PW91 gives a two-dimensional structure of AlBCO (remark: without LO-TO splitting) a maximum zone-center phonon frequency (no LO-TO splitting) of 995 1/cm.

LAK gives Ir6GeAs in R-3m, no. 166 (remark: doubtful: it includes the strain energy of another functional's geometry) a formation enthalpy of 0.32 eV atom⁻¹.

MACE-MPA-0 (machine-learned potential) gives TaVO5 in Pm, no. 6 a cell volume per atom of 13.2 Å³/atom. Experimentally, TaVO5 (Pnma) has a volume of 16.19 Å³/atom (diffraction).

rev-vdW-DF2 predicts that TiMoTe4 in P-6m2, no. 187 (+2% strain along [1-100], no Poisson relaxation) has an electronic DOS in a window of about ±0.2 eV centered on the Fermi energy of 0.327 states/eV per atom, a strain energy Es of 2.771 meV/atom and a σ_uniaxial (tensile > 0) of 1.825 GPa.

DFT (PBEsol) predicts that SC16 aluminium arsenide has an isotropic shear modulus μ (Hill approximation) of 42.40 GPa, a Hill Young's modulus EH of 106.2 GPa, an energy difference ΔE with respect to the wurtzite phase of 118.7 meV/atom, a Poisson's ratio (Voigt–Reuss–Hill average) of 0.253 and a Vickers hardness (empirical model) of 6.403 GPa. In experiments on AlAs (F-43m), the shear modulus is 42.4 GPa, the Young's modulus is 116 GPa, the Poisson's ratio is 0.27 and the Knoop hardness is 5 GPa.

DFT (PBEsol) gives RbMoIn2F6 in Fm-3m, no. 225 (remark: doubtful: it includes the strain energy of another functional's geometry) a formation enthalpy of -2.13 eV atom⁻¹.

PBE+D3 predicts that rhombohedral Sb2Se3 in R-3m has a lowest optical phonon frequency at Γ (imaginary shown as negative) of 53.77 1/cm.

DFT (PBE) gives SiNi3 in Pm-3m (on the lattice of PtNi3) a mean magnitude of the group velocity on the Fermi surface of 1.549 10⁵ m/s and a largest local magnetic moment (spin contribution) of 0.000 Bohr magnetons.

DFT (PBEsol) gives TlGaBi2 in P-4m2, no. 115 a cell volume per atom of 27.7 Å³/atom.

DFT (PBE) gives TaMoC2 in R-3m a volumetric mass density of 11.53 g/cm^3, a mean nearest-neighbor separation of 2.213 angstrom, an a-axis length of 3.135 angstrom, a cell length c of 15.27 angstrom and a mean Mo-site bond distance (CN = 6) of 2.212 angstrom.

DFT (PBEsol) gives CuBiO2 in P4mm, no. 99 (at p = 2 GPa) an a-axis length of 4.006 angstrom, a cell length c of 3.380 angstrom, a volumetric mass density of 9.322 g/cm^3, a mean nearest-neighbor separation of 2.099 angstrom, a min. O–1NN distance of 2.027 angstrom and a maximum first-shell O–neighbour separation r_max of 2.027 angstrom.

DFT (PBEsol) predicts that a two-dimensional structure of Sn3SO6 (using the Pb3SO6 cell parameters) has a mean nearest-neighbor separation of 1.863 angstrom, a thickness between the outermost atoms of 6.150 angstrom and a mean first-shell distance at the Sn site of 2.424 angstrom.

r2SCAN meta-GGA gives VTaCSi in R3m, no. 160 an electronic DOS in a window of about ±0.2 eV centered on the Fermi energy of 0.884 states/eV per atom and a mean magnitude of the group velocity on the Fermi surface of 3.557 10⁵ m/s.

PET-OMat-S (machine-learned potential) predicts that AgIn in P3m1, no. 156 (under uniaxial strain of +1.6% in the [0001] direction) has a cell volume per atom of 22.0 Å³/atom.

optB88-vdW gives LiBiHfTiO6 in F-43m, no. 216 a calculated minimum direct band gap of 1.466 eV.

r2SCAN meta-GGA gives NbVO4 in Cmmm, no. 65 (under uniaxial strain of +2.25% in the [001] direction) a maximum first-shell Nb–neighbour separation r_max of 2.014 angstrom and a mean ε_trans of -0.054 %.